First-principles data

Crystal & Symmetry & Method & Result & experiment \\
\hline
delafossite CuScO2 & R-3m & r2SCAN+U+rVV10 & crystallographic density Dx 4.61 g/cm^3; energy above the lowest-energy combination of other phases 7 meV atom⁻¹ & - \\
SnLa2O & P4/nmm & r2SCAN+rVV10 & crystallographic density Dx 6.51 g/cm^3; energy above the lowest-energy combination of other phases -10 meV atom⁻¹; E_coh per atom 5.81 eV per atom; N(EF) 0.27 per eV per atom & - \\
Sb2SiTe4 & R-3m & HSE06+D3 & computed band-gap energy 0.00 eV & - \\
ordered Mg0.25Zn0.75O & P-43m & HSE & computed band-gap energy 3.06 eV & Mg0.25Zn0.75O (alloy, P63mc): band gap 3.83 eV (film, optical absorption) \\